[HISS] Pt2RhAuZn2 [I4/mmm] (remark: doubtful: it relaxed to a cell whose proportions differ from the given one's by over 8%): N(E) within ~0.4 eV of E_F = 0.313 states/eV per atom, energy of mixing ΔE_mix (reference states: Pt3AuZn2 and Rh3AuZn2, both in space group P4/mmm) = 2.676 meV per atom
[HSE12s+SOC] VPt [P4/mmm], -1% biaxial strain in the (001) plane: average volume per atom = 13.6 Å^3/atom; vs measured: unstrained VPt (P4/mmm): volume 14.08 Å³/atom (diffraction)
[DFT (r2SCAN)] LaScS2 [R-3m, No. 166]: lowest Γ-point phonon frequency excluding acoustic modes (imaginary reported as negative) = 114.5 cm^-1, phonon-limited basal-plane resistivity at 300 K = 22.72 μΩ cm, phonon-limited resistivity along the c axis at 300 K = 20.70 μΩ cm, e-ph coupling constant = 0.427, electron mean free path (EMFP) at 300 K = 6.181 nm
[HLE16] CsAgAu2Se2 [C2/m, No. 12]: reciprocal of the direction-averaged inverse hole effective mass = 0.903 mₑ